Calculated properties

Formula & Space group & System & experiment & Functional & Result \\
\hline
ordered SnS₁.₅Te₀.₅ & P1 & neutral sulfur vacancy (site 2 of 6), simulation box of 24 atoms & - & r2SCAN+rVV10 & DOS within ~0.4 eV of E_F 0.148 states/eV per atom \\
barium scandium zirconium oxide (Ba₃ScZr₂O₉) & P3̄m1 & strontium substitutional on barium (site 2 of 2), 1 of 6 replaced & - & r2SCAN+SOC & DOS within ~0.4 eV of E_F 0.621 states/eV per atom \\
Sr-Au-Sn compound Sr₂Au₂Sn & C2/m & - & - & LDA & DOS within ~0.4 eV of E_F 0.339 states/eV per atom \\
V-Pd-Ni compound VPdNi₄ & F4̄3m & zinc substitutional on palladium, 1 of 4 replaced & - & r²SCAN & DOS within ~0.4 eV of E_F 0.969 states/eV per atom \\
MnSn2 & I4/mcm & - & ordered moment = 2.33 μB (for Mn) & BEEF-vdW & DOS within ~0.4 eV of E_F 0.683 states/eV per atom; electron spin polarization in an energy window around E_F -23.20 %; largest on-site spin moment 2.799 Bohr magnetons \\
Sr₂N₂I & C2/c & phosphorus substitutional on nitrogen, 1 of 12 replaced & - & r²SCAN & DOS within ~0.4 eV of E_F 0.401 states/eV per atom \\
strontium gold gallium antimonide (Sr₂Au₃Ga₄Sb) & C222 & indium substitutional on gallium (site 1 of 3), 1 of 12 replaced & - & r2SCAN+SOC & DOS within ~0.4 eV of E_F 0.362 states/eV per atom \\
Sr-Al compound SrAl₁₂ & C2/m & germanium substitutional on aluminum (site 3 of 3), 1 of 24 replaced & - & GGA-PBEsol & DOS within ~0.4 eV of E_F 0.422 states/eV per atom \\
Sr4Al2Ge2BiAs & Pm & - & - & LAK & DOS within ~0.4 eV of E_F 0.206 states/eV per atom \\
NiSiP₂ & P3m1 & tin substitutional on silicon, x_Sn = 11.1% & - & r²SCAN & DOS within ~0.4 eV of E_F 0.363 states/eV per atom \\
Ca-Hf-Ir compound Ca₂HfIr₃ & P6₃/mmc & - & - & HSE12 & DOS within ~0.4 eV of E_F 0.442 states/eV per atom \\
lead vanadium oxide (PbVO₃) & P4mm & nitrogen substitutional on oxygen (1-fold site), x_N = 16.7% & - & r²SCAN & DOS within ~0.4 eV of E_F 0.083 states/eV per atom; electron spin polarization in an energy window around E_F 62.62 %; total spin magnetic moment of the cell 1 Bohr magnetons; largest on-site spin moment 0.943 Bohr magnetons \\
Nb3S4 & P63/m & Ga substituting for Nb, 1 in 12 & - & r2SCAN+D3(BJ)-ATM & DOS within ~0.4 eV of E_F 0.323 states/eV per atom \\
Pt2PdAl & P4/mbm & - & - & r2SCAN+SOC & DOS within ~0.4 eV of E_F 0.546 states/eV per atom \\
Co-Al compound CoAl₅ & I4/mcm & neutral native cobalt interstitial, simulation box of 24 atoms & - & optB86b-vdW & DOS within ~0.4 eV of E_F 0.361 states/eV per atom \\
RhSn2 & I4/mcm & As substituting for Sn, 6.25% As & - & r²SCAN & DOS within ~0.4 eV of E_F 0.370 states/eV per atom \\